Calculated properties

DFT-PBE run on fcc iridium [Fm-3m, cubic], (111) in-plane biaxial strain of +0.75% finished: volume per atom = 14.7 Å³/atom [lab value: unstrained Ir (Fm-3m): volume 14.15 Å³/atom (diffraction)]